Simulation summary

HSE06+BSE run on CuAu-ordered Ga₀.₅Al₀.₅N (space group P4̄m2) finished: refractive index at 589 nm with excitons = 2.400
HSE06+BSE run on SnHfO₄ (space group Cmmm), (100) biaxial strain, ε∥ = -2.25%, ε⊥ = 0 finished: refractive index at 589 nm with excitons = 2.053
HSE06+BSE run on ordered Sc₀.₅Ga₀.₅N (space group Pmc2₁) finished: refractive index at 589 nm with excitons = 2.543
HSE06+BSE run on InLuSb₂O₈ (space group Cm) finished: refractive index at 589 nm with excitons = 1.982
HSE06+BSE run on AlN (space group R3m), ε_[0001] = -0.8%, uniaxial finished: refractive index at 589 nm with excitons = 2.167; vs experiment: unstrained AlN (phase not stated): refractive index 2.2 (single crystal, approximate, nearly constant over 400-600 nm)
HSE06+BSE run on ZnSiN2 (space group I-42d), at 15 GPa finished: refractive index at 589 nm with excitons = 2.240; vs experiment: ZnSiN2 (Pna21): refractive index 2.18 (film, at 676.4 nm, in the basal plane, TM guided mode, assumed to be n_y)
G0W0+BSE run on CuNCO (space group Cmcm) finished: refractive index at 589 nm with excitons = 2.455
HSE06+BSE run on Al₂Si₂O₇ (space group C2/m) finished: refractive index at 589 nm with excitons = 1.805; vs experiment: Al2Si2O7 (high-pressure phase): refractive index 1.757 (at 589 nm, mean index, synthesised above about 100 kbar, possible OH content)
G0W0+BSE run on Li₂H₄O₂BrI (space group Pmm2) finished: refractive index at 589 nm with excitons = 1.813
HSE06+BSE run on SnMg₂O₄ (space group Pbam) finished: refractive index at 589 nm with excitons = 1.896
HSE06+BSE run on ordered Mg₀.₂Zn₀.₈S (space group I4̄) finished: refractive index at 589 nm with excitons = 2.468
HSE06+BSE run on monoclinic ZrO2 (space group P21/c) finished: refractive index at 589 nm with excitons = 2.314; vs experiment: refractive index 2.2 (baddeleyite, at 589 nm)
HSE06+BSE run on GaAl2N3 (space group Imm2), +2% biaxial strain in the (001) plane finished: refractive index at 589 nm with excitons = 2.297; vs experiment: GaAl2N3 (alloy, P63mc): refractive index 2.176 (film, in the basal plane, prism coupling at 632.8 nm)